DFT results

We ran RPA@r2SCAN on HfMoNb (P3m1) and found that its E_f is 0.0 eV per atom.
We ran DFT-HSE06 on hexagonal Pt2In (P63/mmc) (under 5 GPa pressure) and found that its density of states within about 0.2 eV of the Fermi energy is 0.198 states/eV per atom.
We ran PET-OMat-S (machine-learned potential) on rhombohedral Cd2InTaO6 (R3) and found that its G_VRH is 60.85 GPa, its Young's modulus (Voigt–Reuss–Hill average) is 161.0 GPa, its C11 is 263.2 GPa, its C12 is 133.5 GPa, its C13 is 105.7 GPa and its C33 is 181.2 GPa.
When rhombohedral MnO (manganese monoxide) (R-3m) (biaxial ε∥ = -1.2%, (0001) plane) is calculated with rigid-ion Morse (force field) (remark: doubtful), the strain energy is 2.567 meV atom⁻¹ and the ⟨σ∥⟩ (tension positive) is -3.188 GPa.
We ran DFT (LDA) on monoclinic C16H8Br2As2O2 (P21/c) (remark: doubtful: it includes the strain energy of another functional's geometry) and found that its E_f is 0.0 eV per atom.
We ran HSE06+D3(BJ) on alpha-tetrathiafulvalene (C6H4S4) (P21/c) and found that its computed minimum direct energy gap is 2.180 eV and its orientationally averaged effective hole mass (harmonic average) is 1.954 m_e.
When triclinic ZnAs2F12 (P-1) (under 4.5 GPa pressure) is calculated with r2SCAN+D3(BJ), the average electron effective mass is 0.73 m_e.
When tetragonal MgHgPb2As4 (I-4) is calculated with GAM, the C44 is 23.47 GPa, the Poisson's ratio νH in the Hill approximation is 0.277, the vL (polycrystal) is 3.070 km/s, the polycrystalline transverse sound velocity is 1.706 km/s and the Debye temperature from elastic constants is 177.3 K.
We ran PBEsol+SOC on LaCoGe (P4/nmm) and found that its net magnetization is 0.1 μB per atom.
We ran MACE-MPA-0 (machine-learned potential) on Fe2Co4Pd (R3m) and found that its bulk modulus K is 171 GPa.
When tetragonal SrIrGe3 (I4mm) (uniaxial ε_[110] = +1.5%, ε⊥ = 0) is calculated with DFT-PBEsol, the density of states within about 0.2 eV of the Fermi energy is 0.337 states/eV per atom, the strain energy is 1.838 meV atom⁻¹ and the uniaxial normal stress (compression negative) is 2.083 GPa.
We ran DFT (LDA) on triclinic C6H6N2O2S (P-1) and found that its computed minimum direct energy gap is 2.715 eV.
When triclinic C10H8N2S (P-1) (under 4.5 GPa pressure) is calculated with r2SCAN+D3(BJ), the computed E_gap is 2.9 eV.
We ran DFT-PBEsol on trigonal Li2Ta2SeTe3 (P3m1) (under 4 GPa pressure) and found that its length of lattice vector a is 3.582 Å, its c-axis lattice parameter is 14.18 Å, its mass density is 8.826 g/cm3 and its average nearest-neighbour interatomic distance is 2.692 Å.
When Co4NiCu3 (R-3m) is calculated with DFT-PBEsol, the net magnetization is 0.9 μB per atom.
We ran optB88-vdW on antifluorite dirubidium oxide (Fm-3m) (under 1 GPa pressure) and found that its average volume per atom is 25 Å³ per atom. Experiment gives Rb2O (Fm-3m) at ambient pressure a volume of 25.52 Å³/atom (diffraction).
When monoclinic NbP2 (niobium diphosphide) (C2/m) (biaxial ε∥ = +2%, (001) plane) is calculated with HSE03, the computed E_gap is 0.0 eV.
When rhombohedral Ba3Sc4O9 (R-3) (biaxial ε∥ = -3%, (0001) plane) is calculated with DFT-PBEsol, the computed minimum direct energy gap is 3.570 eV.
We ran DFT-r2SCAN on tetragonal Ta3Pb (I-42m) (biaxial ε∥ = -3%, (110) plane) and found that its relative change in the (110) interplanar spacing is 3.849 %.
We ran DFT-r2SCAN on Ir2ZnAl (Pm-3m) and found that its average volume per atom is 13 Å³ per atom.
When orthorhombic BeCu2SiS4 (Aem2) is calculated with DFT-r2SCAN, the average electron effective mass is 0.46 m_e.
We ran AM05 on Li4CuCl5 (R3m) and found that its average electron effective mass is 0.51 m_e.
We ran mBEEF on tetragonal V4FeS4 (I4/m) and found that its net magnetization is 0.2 μB per atom.
We ran r2SCAN+D3(BJ) on trigonal NbMoSe4 (P-3m1) (+1.5% [11-20] uniaxial strain) and found that its density of states within about 0.4 eV of the Fermi energy is 0.382 states/eV per atom, its strain energy is 2.168 meV atom⁻¹ and its uniaxial normal stress (compression negative) is 2.168 GPa.